DFT results

According to DFT (PBEsol), cubic Ba2MnTeO6 (Fm-3m) ((001) biaxial strain, ε = +1.5%) (remark: not the ground state) has a magnetization M of 0.5 Bohr magnetons per atom. At the HSEsol level, monoclinic RhCuTe4 (P2/m) (uniaxially strained by -1.6% along [100]) shows a DOS near E_F (about ±0.2 eV) of 0.259 states/eV per atom. At the DFT (PBEsol) level, rhombohedral La2FeCoO6 (R-3) shows a second-order elastic constant C44 of 72.67 GPa, a largest on-site spin moment of 3.454 Bohr magnetons, a Hill-averaged Poisson ratio of 0.351, a longitudinal wave velocity of the polycrystalline aggregate of 6.166 km/s, a polycrystalline transverse sound velocity of 2.950 km/s and a Debye temperature derived from elastic moduli of 442.1 K. According to r2SCAN meta-GGA, hexagonal BaCuSi (P63/mmc) has a ρλ figure of merit for c-axis transport of 41.61 10⁻¹⁶ Ω m². According to r2SCAN meta-GGA, rhombohedral In2Al3N5 (R3m) has a lattice parameter a of 3.256 Å, a cell parameter along the c axis of 40.51 Å, a density of 5.098 g/cc, a mean nearest-neighbour (NN) spacing of 1.929 Å, a minimum first-shell coordination distance d_min of In of 2.088 Å and a longest In bond length in the first coordination shell of 2.178 Å. According to mBEEF, titanium dioxide-II (Pbcn) (shear strain of +1.8% between the [001] and [100] directions) has a calculated direct band gap of 3.139 eV. Experiment gives unstrained TiO2 (anatase, I41/amd) a smallest direct gap of 3.98 eV (experiment quoted from earlier work). According to DFT (PBEsol), cubic KNa2Sb (Fm-3m) has a lowest optical-branch frequency at the BZ center (negative for an imaginary mode) of 91.40 cm⁻¹, a directionally averaged lattice thermal conductivity κ_L at room temperature of 1.164 W/m-K and a directionally averaged lattice thermal conductivity at room temperature without isotope scattering of 1.165 W/m-K. According to r2SCAN meta-GGA, hexagonal Y3IrPd2Al3 (P-62m) has an ab-plane electron-phonon resistivity at room temperature of 61.22 μΩ-cm, a ρ_c (phonon-limited, 300 K) of 22.05 μΩ-cm, an EPC constant λ of 0.383 and an electron MFP at room temperature of 5.162 nm. At the DFT (PBEsol) level, monoclinic CaBiF5 (C2/c) shows an E_f of -3.0 eV per atom. According to DFT (PBEsol), tetragonal TaIr2Cu (I4/mmm) ((001) biaxial strain, ε = -0.8%) has a lowest optical-branch frequency at the BZ center (negative for an imaginary mode) of 135.2 cm⁻¹. According to DFT (PBEsol), ε-Ag3Sn ((001) biaxial strain, ε = -1%) has a DOS near E_F (about ±0.2 eV) of 0.272 states/eV per atom, an energy difference ΔE with respect to the unstrained lattice of 1.463 meV per atom and an average in-plane normal stress (+ tensile, − compressive) of -1.252 GPa. At the HSE06 hybrid DFT level, ScPt2Zn (I4/mmm) (-2.25% uniaxial strain along [100]) shows a DOS near E_F (about ±0.2 eV) of 0.242 states/eV per atom, a ⟨v_F⟩ of 8.944 10⁵ m/s, an energy difference ΔE with respect to the unstrained lattice of 3.540 meV per atom and a uniaxial stress σ (positive in tension) of -3.059 GPa. According to HSE06 hybrid DFT, monoclinic Na2YScS4 (P2/m) has a volume per atom of 21 Å³/atom. At the HSE06 hybrid DFT level, monoclinic ZrTi2O6 (Cm) (under 2.5 GPa) shows a volume per atom of 11 Å³/atom. At the r2SCAN meta-GGA level, trigonal CsScCdCl6 (P312) (remark: doubtful) shows an electron effective mass of 2.11 mₑ. At the r2SCAN meta-GGA level, tetragonal Al4AsS3 (I4/mmm) (+3.6% strain along the [001] axis, no transverse cell relaxation) shows a mean nearest-neighbour (NN) spacing of 2.588 Å, a minimum first-shell coordination distance d_min of S of 2.588 Å and a longest S bond length in the first coordination shell of 2.707 Å. According to HSE06 hybrid DFT, rhombohedral SrThCl6 (R-3) (shear strain of +0.75% between the [11-20] and [0001] directions) (remark: doubtful: the k-points may have missed a band edge, or a crossing of bands) has a calculated bandgap of 6.7 eV. At the DFT (PBEsol) level, orthorhombic Sn8SSe6Te (Cmmm) shows a polycrystalline shear modulus in the Voigt-Reuss-Hill approximation of 29.75 GPa, a VRH Young's modulus of 75.58 GPa, a Hill-averaged Poisson ratio of 0.270, a longitudinal wave velocity of the polycrystalline aggregate of 3.905 km/s, a polycrystalline transverse sound velocity of 2.191 km/s and a Debye temperature derived from elastic moduli of 243.4 K. According to DFT (PBEsol), monoclinic Li4Ag4SeS3 (Cm) (remark: doubtful) has a ⟨ε_∞⟩ of 6.832 and a directionally averaged long-wavelength refractive index of 2.614. According to PET-MAD-S 1.6 (machine-learned potential), CdIn2PbCl6 (R3) has a bulk modulus B of 21 GPa. At the DFT-LDA level, monoclinic silicon diselenide (SiSe2) (Cc) shows a volume per atom of 26 Å³/atom. Measurements on SiSe2 (Ibam) find a volume of 28.25 Å³/atom (diffraction). According to HISS, LaMn2Si2 (I4/mmm) (remark: doubtful) has a volume per atom of 20 Å³/atom. When it is measured, the volume is 18.03 Å³/atom (diffraction). At the DD-RSH-CAM level, monoclinic SrClI (C2/m) shows a calculated bandgap of 6.8 eV. According to DFT (PBEsol), tetragonal Mg4IrCu (I422) has a volume per atom of 18 Å³/atom.